DFT results

Within HSE06@PBE, MgO4Zn3 in Pmm2, orthorhombic ((001) plane strained biaxially by -1%) is found to have a computed band gap of 3.00 eV. Measurements on MgO4Zn3 (alloy, P63mc) find a band gap of 3.83 eV (film, optical absorption).

A 2D sheet of Br8Cd3Zn (lattice fixed to that of Cd3ZnCl8) was studied in HSE06@PBE, where its ionization energy equals 7.43 eV.

Within PBE, Ge2O8SiZr in P3, trigonal is found to have a volume of 20.0 Å³/atom.

Within LDA, Sc2BiFeO6 in Cm is found to have a mean electron effective mass of 4.73 m_e.

SiGe in Cm (-3% biaxial strain in the (010) plane) was studied in Tersoff (force field), where its energy relative to the unstrained cell equals 23.98 meV/atom and its mean in-plane stress, positive in tension equals -6.281 GPa.

AlF9Mn2 in C2/c, monoclinic was studied in PBE+U, where its volume equals 14.7 Å³/atom.

Ta2VRu3Si3 in Amm2 was studied in PBEsol, where its volume equals 14.0 Å³/atom.

CuAu-type GaInP2 (+1.5% strain along [110], no Poisson relaxation) was studied in PET-OMat-S (machine-learned potential), where its lowest optical phonon at the zone centre (negative if imaginary) equals 76.94 cm⁻¹.

Al3N8Sc5 in Pm, monoclinic (Pm site ordering, fraction of unlike pairs = 33%) was studied in MACE-MPA-0 (machine-learned potential), where its volume equals 10.4 Å³/atom.

Ga3InN4 in Pm-3m, cubic was studied in PET-MAD-S 1.6 (machine-learned potential), where its bulk modulus equals 235 GPa.

Within MACE-MPA-0 (machine-learned potential), Mo3CrN4 in P-3m1 (+1.6% uniaxial strain along [1-100]) is found to have an energy relative to the unstrained cell of 3.536 meV/atom and a uniaxial stress, positive in tension of 7.221 GPa.

Within PET-OMat-S (machine-learned potential), AsGa2P in Pmn21, orthorhombic (lattice fixed to that of In2PAs) is found to have a bulk modulus of 17 GPa.